Calculated properties

[MACE-MPA-0 (machine-learned potential)] NbGaP (space group P-62m): elastic stiffness c44 = 21.72 GPa
[PET-MAD-S 1.6 (machine-learned potential)] Ga2Al5P2As5 (space group R3m) (remark: without LO-TO splitting): maximum zone-center phonon frequency (no LO-TO splitting) = 448 cm^-1
[PET-OMAD-S (machine-learned potential)] MgCdS2 (space group R-3m), pressure: 4 GPa: cell volume per atom = 17.8 Å^3/atom
[DFT (PBE)] NiSb2 (space group Pnnm), -1.5% biaxial strain in the (010) plane, other dimensions held: D(E) averaged from about 0.2 eV below to about 0.2 eV above EF = 0.422 states/eV per atom, energy difference ΔE with respect to the unstrained lattice = 6.493 meV per atom, mean in-plane stress (negative in compression) = -3.300 GPa
[revPBE] YGaAl2N4 (space group P3m1): formation enthalpy = -0.86 eV/atom
[DFT (PBEsol)] hcp nickel (remark: without LO-TO splitting): maximum zone-center phonon frequency (no LO-TO splitting) = 309 cm^-1
[CHGNet 0.3.0+D3(BJ) (machine-learned potential)] W3MoS8 (space group P-6m2), (0001) plane strained biaxially by +1.5%: energy difference ΔE with respect to the unstrained lattice = 5.570 meV per atom, mean in-plane stress (negative in compression) = 3.268 GPa
[DFT (PBEsol)] lead ferrotantalate (space group P4/mmm), (001) plane strained biaxially by +2.4% (remark: not the ground state): D(E) averaged from about 0.2 eV below to about 0.2 eV above EF = 0.336 states/eV per atom, spin polarization near EF = -53.16 %, maximum local spin moment = 2.779 μB, energy difference ΔE with respect to the unstrained lattice = 12.92 meV per atom, mean in-plane stress (negative in compression) = 6.733 GPa [measured: unstrained Pb2FeTaO6 (alloy, R3m): ordered moment = 3.08 μB (for Fe, 10 K, neutron powder diffraction)]